First-principles data

With Stillinger-Weber (force field), we obtain for Cd5Zn3SSe7 (R3m) (remark: without LO-TO splitting) a highest optical phonon frequency at Γ of 367 cm-1.
With DFT (PBEsol), we obtain for CuAu-ordered InGaSb₂ (under biaxial strain of +1% in the (001) plane) (remark: without LO-TO splitting) a highest optical phonon frequency at Γ of 193 cm-1.
Calculations on YCuOS (#25) (under biaxial strain of +0.8% in the (001) plane) with MACE-MPA-0 (machine-learned potential) (remark: without LO-TO splitting) yield a highest optical phonon frequency at Γ of 394 cm-1.
Calculations on Hg₅Se₄Te (#119) with PET-OMat-S (machine-learned potential) (remark: without LO-TO splitting) yield a highest optical phonon frequency at Γ of 149 cm-1.
Calculations on TiP-type zirconium monoarsenide with PET-OMat-S (machine-learned potential) (remark: without LO-TO splitting) yield a highest optical phonon frequency at Γ of 253 cm-1.
Calculations on HgPbS2 (P4/mmm) with PET-MAD-S 1.6 (machine-learned potential) (remark: without LO-TO splitting) yield a highest optical phonon frequency at Γ of 171 cm-1.
With DFT (PBEsol), we obtain for Rb₂PdF₆ (#225) (remark: without LO-TO splitting) a highest optical phonon frequency at Γ of 590 cm-1.
Calculations on HfSSe (C2/m) (at 3 GPa) with PBE+D3(BJ) (remark: without LO-TO splitting) yield a highest optical phonon frequency at Γ of 319 cm-1.
Calculations on nickeline (NiAs) (P63/mmc) (-3% biaxial strain in the (0001) plane, other dimensions held) with DFT (PBEsol) (remark: without LO-TO splitting) yield a highest optical phonon frequency at Γ of 307 cm-1.
Calculations on CaAl₂ZrO₆ (#121) with MACE-MPA-0+D3(BJ) (machine-learned potential) (remark: without LO-TO splitting) yield a highest optical phonon frequency at Γ of 795 cm-1.
With DFT (PBE), we obtain for Ni2CuSn (P-6m2) (remark: without LO-TO splitting) a highest optical phonon frequency at Γ of 302 cm-1.
Calculations on TaSi (#225) with RPBE (remark: without LO-TO splitting) yield a highest optical phonon frequency at Γ of 349 cm-1.
Calculations on ScNiZn2 (Fm-3m) with DFT (PBEsol) (remark: without LO-TO splitting) yield a highest optical phonon frequency at Γ of 288 cm-1.
With DFT-LDA, we obtain for wurtzite SiGe (P63mc) (-1.2% uniaxial strain along [11-20]) (remark: without LO-TO splitting) a highest optical phonon frequency at Γ of 417 cm-1. In the lab, Si0.5Ge0.5 (diamond-type random alloy, Fd-3m) shows a highest zone-centre phonon of 490 cm⁻¹ (film, 300 K, Raman scattering).
With r2SCAN meta-GGA, we obtain for alpha-quartz silica (#154) (remark: without LO-TO splitting) a highest optical phonon frequency at Γ of 1164 cm-1. Experimentally, SiO2 (P3221) has a highest zone-centre phonon of 1157 cm⁻¹ (1.5 K, infrared reflectivity fit).
With MACE-MPA-0 (machine-learned potential), we obtain for Mg₂SnGeO₆ (#146) (remark: without LO-TO splitting) a highest optical phonon frequency at Γ of 633 cm-1.
With DFT (PBEsol), we obtain for Nb₂Ge (#164) (remark: without LO-TO splitting) a highest optical phonon frequency at Γ of 280 cm-1.
Calculations on Sn2Si4CGe5 (P3m1) with PET-OMat-S (machine-learned potential) (remark: without LO-TO splitting) yield a highest optical phonon frequency at Γ of 526 cm-1.
Calculations on platinum disulfide (PtS₂) (#164) with optB88-vdW (remark: without LO-TO splitting) yield a highest optical phonon frequency at Γ of 336 cm-1. In experiments on PtS2 (P-3m1), the highest zone-centre phonon is 343 cm⁻¹ (film, Raman).
Calculations on cubic sodium selenoantimonate (under biaxial strain of -1% in the (001) plane) with MACE-MPA-0 (machine-learned potential) (remark: without LO-TO splitting) yield a highest optical phonon frequency at Γ of 229 cm-1.
Calculations on HfSi₂C₃ (#36) with DFT (PBEsol) (remark: without LO-TO splitting) yield a highest optical phonon frequency at Γ of 845 cm-1.
Calculations on Mg₄HgTe₅ (#44) with PET-MAD-S 1.6+D3(BJ) (machine-learned potential) (remark: without LO-TO splitting) yield a highest optical phonon frequency at Γ of 283 cm-1.
Calculations on trinickel silicide (Ni₃Si) (#221) (biaxially strained by +2% in the (001) plane, cell otherwise fixed) with DFT (PBEsol) (remark: without LO-TO splitting) yield a highest optical phonon frequency at Γ of 313 cm-1.
Calculations on Ti₄Cr₂CN (#164) with PET-OMat-S (machine-learned potential) (remark: without LO-TO splitting) yield a highest optical phonon frequency at Γ of 596 cm-1.
With PET-OMAD-S (machine-learned potential), we obtain for GeBiGaTe₄ (#3) (remark: without LO-TO splitting) a highest optical phonon frequency at Γ of 215 cm-1.
Calculations on hexagonal indium nitride (biaxially strained by -2.25% in the (112̄0) plane, cell otherwise fixed) with DFT (PBEsol) (remark: without LO-TO splitting) yield a highest optical phonon frequency at Γ of 593 cm-1. As measured, InN (F-43m) has a highest zone-centre phonon of 457 cm⁻¹ (film, Raman scattering).
With PET-OMAD-S (machine-learned potential), we obtain for tetragonal CsO2 (I4/mmm) (-1.2% biaxial strain in the (001) plane) (remark: without LO-TO splitting) a highest optical phonon frequency at Γ of 1186 cm-1. When unstrained CsO2 (I4/mmm) is measured, the highest zone-centre phonon is 1136 cm⁻¹ (single crystal, Raman).
With PET-MAD-S 1.6 (machine-learned potential), we obtain for hafnium silicon telluride (HfSiTe) (#129) (remark: without LO-TO splitting) a highest optical phonon frequency at Γ of 319 cm-1.
Calculations on Ag3AuCl4 (P-43m) with PET-OMat-S (machine-learned potential) (remark: without LO-TO splitting) yield a highest optical phonon frequency at Γ of 194 cm-1.
With DFT (PBEsol), we obtain for PdNi₂ (#71) (remark: without LO-TO splitting) a highest optical phonon frequency at Γ of 241 cm-1.
Calculations on MgLaScO4 (I4mm) with MACE-MPA-0 (machine-learned potential) (remark: without LO-TO splitting) yield a highest optical phonon frequency at Γ of 753 cm-1.
With DFT (PBE), we obtain for CdZnSe₂ (#156) (in the CdZnS₂ lattice) (remark: without LO-TO splitting) a highest optical phonon frequency at Γ of 249 cm-1.